First-principles data

Within hybrid DFT (HSE06), hexagonal BaCuSb (space group P63/mmc) (+1.5% biaxial strain in (10-10), no Poisson relaxation) (remark: doubtful: the gap is so narrow that the bands may be crossed or inverted) is found to have a theoretical smallest direct gap of 0.594 eV.

Mg2PdAl (space group P4/mmm) (-3.6% uniaxial strain along [100], other dimensions held) was studied in hybrid DFT (HSE06), where its theoretical band gap equals 0.00 eV.

Within DFT (PBEsol), cubic silicon (Si) (space group Pm-3m) (+1.5% (001) biaxial strain) (remark: doubtful: the k-mesh, or the interpolation on it, may be too coarse) is found to have a volume of 16.4 Å³ per atom. When unstrained Si (Fd-3m) is measured, the volume is 20.02 Å³/atom (diffraction).

Co2Ag2Ir3 (space group Cm) (+0.8% biaxial strain in the (001) plane) was studied in hybrid DFT (HSE06) (remark: doubtful: it relaxed to a cell whose proportions differ from the given one's by over 8%), where its volume equals 14.9 Å³ per atom.

Within DFT (r2SCAN), monoclinic Ag2HgSiS3Te (space group Cm) (+2% biaxial strain in (010), no Poisson relaxation) is found to have a theoretical band gap of 0.40 eV.

Within DFT (LDA), monoclinic C10H10Br4N2Zn (space group P21/c) (remark: doubtful: it includes the strain energy of another functional's geometry) is found to have an energy of formation of -0.31 eV per atom.

Within DFT (r2SCAN), trigonal Sc2SnN3 (space group P-3m1) (remark: doubtful) is found to have a mean distance from the Sn site to its 6 nearest neighbours of 2.223 Å.

Co2Pd2Ni3 (space group Cm) was studied in hybrid DFT (HSE06) (remark: doubtful: the cell isn't fully relaxed), where its net moment equals 1.09 μB per atom.

Within DFT (r2SCAN), tetragonal Sc2HfIn (space group P4/mmm) is found to have a density of states within about 0.2 eV of the Fermi level of 0.881 states/eV per atom, a mean Fermi velocity of 3.433 10⁵ m/s, a shear modulus (Hill average) of 46.20 GPa, a Young's modulus (Hill average) of 115.8 GPa, an elastic constant C11 of 142.7 GPa and an elastic constant C12 of 26.30 GPa.

SiH4 (space group C2/c) (at 2 GPa) was studied in GW (G0W0@HSE06), where its theoretical smallest direct gap equals 9.064 eV.

Within BLYP, monoclinic NbTe2 (space group C2/m) (-0.5% biaxial strain in the (100) plane) is found to have a density of states within about 0.2 eV of the Fermi level of 0.451 states/eV per atom.

Within rev-vdW-DF2, monoclinic BF2 (space group P21/c) is found to have a median energy of the optical transitions of 12.73 eV.

Within DFT (r2SCAN), orthorhombic BaCaZn2Sn2 (space group Imm2) (under 4 GPa) is found to have a longest distance from Ba to its first shell of neighbours of 3.460 Å and a change in volume of -8.406 %.

Within DFT (PBEsol), MgAs2O6 (space group P-421m) (remark: without LO-TO splitting) is found to have a top optical phonon of 885 cm⁻¹.

Within rev-vdW-DF2, monoclinic Mo2Pt2Se5Te3 (space group Pm) is found to have a density of states within about 0.4 eV of the Fermi level of 0.620 states/eV per atom.

Within hybrid DFT (HSE06), rhombohedral ScZn3AlO6 (space group R3m) is found to have a theoretical band gap of 3.85 eV.

orthorhombic PbSiGe2 (space group Pmm2) (-1.5% (001) biaxial strain) was studied in DFT (r2SCAN), where its lattice constant a equals 4.108 Å, its lattice constant b equals 4.111 Å, its lattice constant c equals 12.17 Å, its density equals 6.147 g/cm³, its mean distance to the nearest neighbour equals 2.499 Å and its shortest distance from Si to its first shell of neighbours equals 2.435 Å.

Within DFT (LDA), CsCl-type cesium bromide (-1.6% (110) biaxial strain) is found to have a theoretical smallest direct gap of 4.435 eV. In the lab, unstrained CsBr (Pm-3m) shows a band gap of 7.3 eV.

orthorhombic BaMg5Ni2 (space group Immm) was studied in DFT (PBEsol), where its density of states within about 0.2 eV of the Fermi level equals 0.605 states/eV per atom.

Within CHGNet 0.3.0+D3(BJ) (machine-learned potential), C6H15Cl3CuN2O (space group Pna21) is found to have a volume of 9.1 Å³ per atom. When it is measured, the volume is 9.76 Å³/atom (93 K, diffraction).

Within DFT (r2SCAN), tetragonal Cs2PdHgBr6 (space group I4/mmm) (remark: doubtful: two programs disagree under PBEsol) is found to have a reflectance at 589 nm of 18.85 % and an extinction coefficient at 589 nm of 0.582.

Within DFT (r2SCAN), orthorhombic nickel monosilicide (NiSi) (space group Pmmn) (under +1.2% shear between [100] and [001]) is found to have a mean distance to the nearest neighbour of 2.333 Å, a shortest distance from Ni to its first shell of neighbours of 2.333 Å and a longest distance from Ni to its first shell of neighbours of 2.663 Å.

Within r2SCAN+D3(BJ), monoclinic H2VO3 (space group C2/c) (FM state) is found to have a volume of 8.3 Å³ per atom.

hexagonal SrInAs (space group P-6m2) was studied in revTPSS, where its energy of formation equals -0.60 eV per atom.